At the PBE0 level, MnP-type CoP shows a V/N of 11 A^3/atom. Experimentally, it has a volume of 11.66 Å³/atom (diffraction). According to optB86b-vdW, ScCl3 in R-3, rhombohedral has a V/N of 25 A^3/atom. When it is measured, the volume is 26.11 Å³/atom (293 K, diffraction). At the GGA-PBEsol level, lorandite (TlAsS2) shows a V/N of 25 A^3/atom. In the lab, it shows a volume of 25.61 Å³/atom (diffraction). According to PBE+U, Mn3Al2Si3O12 garnet has a V/N of 10 A^3/atom. In experiments on Mn3Al2Si3O12 (Ia-3d), the volume is 9.79 Å³/atom (261 K, diffraction). At the RPBE level, Sc5Si3 in P6_3/mcm, hexagonal shows a V/N of 20 A^3/atom. At the HSEsol level, wurtzite-stannite Li2CdGeS4 shows a V/N of 21 A^3/atom. As measured, it has a volume of 21.10 Å³/atom (296 K, diffraction). At the PET-OMATPES (a learned potential that was trained on r²SCAN), at its own relaxed structure and not DFT's level, rhombohedral B4C shows a V/N of 7 A^3/atom. According to revPBE+D3, CaGeO3 perovskite in Pnma has a V/N of 11 A^3/atom. As measured, CaGeO3 (Pnma) has a volume of 10.32 Å³/atom (diffraction).